Formula & Symmetry & System & Method & Remark & Result & expt. \\
\hline
TaPtAl & F$\bar{4}$3m & - & DFT (PBEsol) & - & cell volume per atom 18.1 Å3/atom & - \\
NiPd$_{3}$Si$_{8}$ & Pm$\bar{3}$m & - & hybrid DFT (HSE06) & doubtful: it includes the strain energy of another functional's geometry & NiSi$_{2}$–PdSi$_{2}$ mixing energy (Fm$\bar{3}$m endmembers as reference) 10.79 meV/atom & - \\
stannite-type Cu$_{2}$CdGeTe$_{4}$ & - & under 1 GPa & DFT (PBEsol) & without LO-TO splitting & highest optical phonon frequency at Γ 226 cm⁻¹ & - \\
SrMg$_{5}$N$_{2}$Sb$_{2}$ & I4/mmm & - & DFT (LDA) & - & calculated band-gap energy 0.19 eV & - \\
hafnium(III) nitride & P6$_{3}$/mmc & at the lattice parameters of NbN & hybrid DFT (HSE06) & - & mean density of states in a window of roughly ±0.2 eV centred on E$_{F}$ 0.233 states/eV per atom; avg. Fermi velocity v$_{F}$ 8.929 10⁵ m/s & - \\
Cd$_{3}$S$_{2}$Se & P6$_{3}$mc & - & vdW-DF-cx & - & calculated E$_{g}$^dir 0.697 eV & - \\
calcium dioxide & Immm & - & optB88-vdW & without LO-TO splitting & highest optical phonon frequency at Γ 837 cm⁻¹ & - \\
selenious anhydride & P2$_{1}$2$_{1}$2$_{1}$ & - & B1WC & - & calculated E$_{g}$^dir 4.698 eV & - \\
HfO2 & C2/m & - & DFT (PBEsol) & - & cell volume per atom 14.4 Å3/atom & HfO2 (P21/c): volume = 11.53 Å³/atom (diffraction) \\
ordered Zr$_{0.75}$Ti$_{0.25}$O$_{2}$ & P$\bar{4}$3m & under biaxial strain of -0.8% in the (001) plane & HSEsol & - & calculated band-gap energy 5.10 eV & - \\
YZr$_{2}$N$_{3}$ & P$\bar{3}$m1 & - & vdW-DF2 & - & softest optical mode frequency at q = 0 (negative if unstable) 121.1 cm⁻¹ & - \\
nickel monotelluride & R$\bar{3}$m & +2% axial strain along [1$\bar{1}$00] at fixed cross-section & r2SCAN+D3(BJ) & - & mean density of states in a window of roughly ±0.2 eV centred on E$_{F}$ 0.677 states/eV per atom; avg. Fermi velocity v$_{F}$ 5.046 10⁵ m/s; E$_{strained}$ − E$_{unstrained}$ 2.499 meV/atom; stress along the uniaxial loading direction (positive for tension) 1.824 GPa & - \\
KTlS & P3m1 & - & PBEsol+D3(BJ) & - & conduction-band effective mass 0.26 m₀ & - \\
LiAgAl$_{2}$Se$_{4}$ & I$\bar{4}$ & - & hybrid DFT (HSE06) & - & calculated band-gap energy 3.12 eV & - \\
TaNb & Fd-3m & - & hybrid DFT (HSE06) & - & mean density of states in a window of roughly ±0.2 eV centred on E$_{F}$ 1.146 states/eV per atom; avg. Fermi velocity v$_{F}$ 6.758 10⁵ m/s & - \\
TaNb2N3 & P4/mmm & - & optB86b-vdW & - & calculated band-gap energy 0.00 eV & - \\
Sc$_{3}$AlO & Cmmm & - & DFT (PBEsol) & - & softest optical mode frequency at q = 0 (negative if unstable) 142.5 cm⁻¹; EPC constant λ 0.243; mean free path of electrons at 300 K 5.933 nm & - \\
CsSr2SbO & P4/mmm & - & DFT (r2SCAN) & - & cell volume per atom 30.7 Å3/atom & - \\
Ca$_{2}$Cu$_{2}$Ga & C2/m & - & DFT (r2SCAN) & - & mean density of states in a window of roughly ±0.4 eV centred on E$_{F}$ 0.473 states/eV per atom & - \\
Sc$_{3}$SeP$_{2}$ & Immm & - & hybrid DFT (HSE06) & - & B$_{0}$ 100 GPa & - \\
Ca2IrGaN & P4/mmm & - & PET-OMat-S (machine-learned potential) & - & Voigt–Reuss–Hill shear modulus 38.03 GPa; polycrystalline Young's modulus (Hill) 98.10 GPa; C$_{11}$ 114.7 GPa; C$_{12}$ 12.86 GPa; C$_{13}$ 49.42 GPa; C$_{33}$ 378.1 GPa & - \\
Cu$_{2}$CdSnS$_{2}$Se$_{2}$ & Fmm2 & at the lattice parameters of Cu$_{2}$CdGeS$_{2}$Se$_{2}$ & DFT (r2SCAN) & - & mean nearest-neighbour distance 2.335 Å; ⟨d⟩ from the Sn site to its 4 NNs 2.468 Å & - \\
AgInRuH$_{6}$ & P312 & - & hybrid DFT (HSE06) & - & calculated band-gap energy 1.75 eV & - \\
HfAgPtZn & I$\bar{4}$m2 & - & DFT (r2SCAN) & - & mass per unit volume 13.58 g/cm³; mean nearest-neighbour distance 2.790 Å; unit cell dimension a 4.556 Å; cell length c 6.442 Å; ⟨d⟩ from the Ag site to its 12 NNs 2.934 Å & - \\
CsKPdH2 & I4mm & - & PET-MAD-S 1.6 (machine-learned potential) & - & Voigt–Reuss–Hill shear modulus 7.32 GPa; polycrystalline Young's modulus (Hill) 19.02 GPa; C$_{11}$ 28.08 GPa; C$_{12}$ 11.75 GPa; C$_{13}$ 8.37 GPa; C$_{33}$ 29.12 GPa & - \\
Ag2NiGeS4 & I-4 & - & TM & - & net spin moment 0.25 μB/atom & - \\
TiMoGeC$_{3}$ & P3m1 & - & DFT (r2SCAN) & - & mass per unit volume 5.525 g/cm³; mean nearest-neighbour distance 2.006 Å; unit cell dimension a 3.345 Å; ⟨d⟩ from the Ge site to its 4 NNs 2.023 Å & - \\
TeSe$_{3}$O & P1 & under biaxial strain of +1% in the (010) plane & DFT (PBEsol) & - & calculated E$_{g}$^dir 1.274 eV & - \\
CaZnAsN & P4/nmm & - & DFT (PBEsol) & - & cell volume per atom 16.9 Å3/atom & - \\
ScCu$_{3}$AuSn & R3m & - & DFT (r2SCAN) & - & E$_{f}$ -0.26 eV atom⁻¹ & - \\
Zr$_{3}$Te$_{2}$Se & R32 & - & DFT (PBEsol) & - & softest optical mode frequency at q = 0 (negative if unstable) 112.5 cm⁻¹ & - \\
MgRh$_{2}$PtB & P4/mmm & - & SCAN & - & mean density of states in a window of roughly ±0.2 eV centred on E$_{F}$ 0.655 states/eV per atom & - \\